First-principles data

| Crystal | Symmetry | Case | Theory | Remark | Result | experimental value |
|---|---|---|---|---|---|---|
| Rb4Hg2O (110) surface | C2/m, monoclinic | 8.2 Å film | r²SCAN | - | nearest-neighbor distance averaged over all atoms 2.680 Å; slab thickness between the outermost nuclei 7.124 Å; shortest nearest-neighbor distance 2.565 Å | - |
| CdSe | R3m, rhombohedral | neutral vacant Cd site (Va_Cd) (site 3 of 3), 24-atom cell, Se-rich | GGA-PBEsol | doubtful | energy of formation 2.20 eV | - |
| Hf2ZrNbN3 (11-20) surface | R3m, rhombohedral | 6.3 Å film | LDA | doubtful: it includes the strain energy of another functional's geometry | surface energy 2.70 J/m^2 | - |
| delafossite ScCuO2 | R-3m | Gd substituting for Sc, 1 in 7 | r²SCAN | - | calculated largest spacing between adjacent energy levels near the Fermi level 2.500 eV; calculated E_gap (HOMO-LUMO) 2.500 eV | undoped ScCuO2 (3-layer polytype, R-3m): optical gap = 3.88 eV (powder, UV-vis absorption spectra) |
| Cs2Sb (110) surface | Pnma, orthorhombic | 8.8 Å film | HSE06 | - | calculated energy band gap 0.17 eV | - |
| CrNbCN | R3m, rhombohedral | Sn incorporated on the Nb sublattice (Sn_Nb), 1 in 7 | rev-vdW-DF2 | - | DOS within ~0.4 eV of EF 0.452 states/eV per atom; spin polarization near the Fermi level 26.46 %; net spin magnetic moment per cell 14.33 μ_B; largest single-site spin moment (m_max) 2.321 μ_B | - |
| IrSnTe4 (010) surface | C2/m, monoclinic | 4.1 Å film | GGA-PBEsol | - | DOS within ~0.2 eV of EF 0.512 states/eV per atom | - |
| Ti3C2Si | P63/mmc, hexagonal | Ba incorporated on the Ti sublattice (Ba_Ti) (6-fold site), 1 in 24 | r²SCAN | - | DOS within ~0.4 eV of EF 0.327 states/eV per atom | - |
| Ni2HfGe2 | I4/mmm | - | HSE06 | - | DOS within ~0.4 eV of EF 0.373 states/eV per atom | - |
| Mg2Sc3MnS8 | R-3m, rhombohedral | Bi incorporated on the Mg sublattice (Bi_Mg), 1 in 4 | r²SCAN+rVV10 | - | DOS within ~0.4 eV of EF 0.129 states/eV per atom; spin polarization near the Fermi level 97.06 %; net spin magnetic moment per cell 9 μ_B; largest single-site spin moment (m_max) 4.359 μ_B | - |
| NbNi2Te2Se | P-1, triclinic | neutral antisite Se on the Nb sublattice (Se_Nb), 36-atom cell, from the pure elements | GGA-PBEsol | doubtful: it includes the strain energy of another functional's geometry | energy of formation 3.00 eV | - |
| Cs2SrMgBi2 | P-4m2, tetragonal | neutral vacant Cs site (Va_Cs), 24-atom cell | r²SCAN | - | mean radial shift ⟨Δr⟩ of the defect's first neighbours (negative if inward) -0.041 Å; largest displacement of a host atom 0.146 Å | - |
| SnSe | I4/mmm | Bi substituting for Se, 1 in 18 | LDA | doubtful: it includes the strain energy of another functional's geometry | substitution energy E_sub 1.18 eV | - |
| MgYSn2 | I4/mmm, tetragonal | neutral antisite Mg on the Sn sublattice (Mg_Sn), 36-atom cell | r²SCAN | - | DOS within ~0.4 eV of EF 0.472 states/eV per atom | - |
| La2ZrO5 | Cmcm, orthorhombic | - | HISS | - | calculated largest spacing between adjacent energy levels near the Fermi level 5.810 eV; calculated E_gap (HOMO-LUMO) 5.810 eV | - |
| Y3Au2Ga | P4/mmm | - | r²SCAN+SOC | - | DOS within ~0.4 eV of EF 0.542 states/eV per atom | - |
| TiVWMn | F-43m, cubic | Cr incorporated on the Mn sublattice (Cr_Mn), 1 in 8 | GGA-PBEsol | - | DOS within ~0.4 eV of EF 1.099 states/eV per atom | - |
| ZrTi2Fe3 (110) surface | P4/mmm, tetragonal | 6.3 Å film | GGA-PBEsol | - | WF 4.37 eV | - |
| SrPd2Au4 | I4/mmm | - | PET-OMat-S (machine-learned potential) | - | elastic stiffness coefficient c44 23.34 GPa; Poisson's ratio from the Hill-averaged bulk and shear moduli 0.363; polycrystalline longitudinal elastic wave velocity vl 3.299 km/s; polycrystalline transverse sound velocity 1.532 km/s; Debye temperature from elastic constants 190.2 K | - |
| BaMgO2 | Pnma | (010) surface, 8.7 Å film | HSE06 | - | EA 1.23 eV | - |
| Cs2CdPb | Cmcm, orthorhombic | K incorporated on the Cs sublattice (K_Cs), 12.5% K | HSE06 | - | a-axis length 12.12 Å; b 8.929 Å; unit-cell edge length c 7.102 Å; mean dopant–neighbour distance over the 15 closest atoms 4.348 Å; ΔV_atom/V_atom -2.273 % | - |
| Rb2PdCl3I (110) surface | Amm2, orthorhombic | 8.2 Å film | WC | doubtful: it includes the strain energy of another functional's geometry | surface energy 0.14 J/m^2 | - |
| ScTiCo2 | P4/mmm | (110) surface, 4.2 Å film | LDA | - | WF 3.78 eV | - |
| HfZr5C2P2 | Amm2, orthorhombic | - | HSE06 | - | calculated energy band gap 0.00 eV | - |
| Ta2NbWCo8 | P3m1, trigonal | neutral vacant Co site (Va_Co) (site 4 of 4), 36-atom cell | HSEsol | - | DOS within ~0.4 eV of EF 0.468 states/eV per atom; spin polarization near the Fermi level 9.55 %; net spin magnetic moment per cell 49.72 μ_B; largest single-site spin moment (m_max) 2.171 μ_B | - |
| VPd3 | Pm-3m | Ge substituting for Pd, 1 in 24 | GGA-PBEsol | doubtful | substitution energy E_sub -0.19 eV | - |
| La3Pd2Si2N3 (100) surface | I4/mmm, tetragonal | 3.9 Å film | r²SCAN+SOC | - | DOS within ~0.2 eV of EF 0.388 states/eV per atom | - |
| AuAgCuIn (11-20) surface | P3m1, trigonal | 8.9 Å film | HSE06 | doubtful | DOS within ~0.2 eV of EF 0.305 states/eV per atom | - |
| ZrCuGe (001) surface | P4/nmm, tetragonal | 13.3 Å film | GGA-PBEsol | - | DOS within ~0.2 eV of EF 0.544 states/eV per atom | - |
| Fe6BSi2 | P31m, trigonal | neutral antisite Si on the Fe sublattice (Si_Fe) (14-fold site), 27-atom cell, from the pure elements | HSE06 | doubtful: it includes the strain energy of another functional's geometry | energy of formation 1.60 eV | - |
| IrAl3 | P63/mmc, hexagonal | - | LAK | - | DOS within ~0.4 eV of EF 0.193 states/eV per atom | - |
| La3CoAl3Sn2 (10-10) surface | P-62m, hexagonal | 12.8 Å film | HSE06 | - | calculated energy band gap 0.00 eV | - |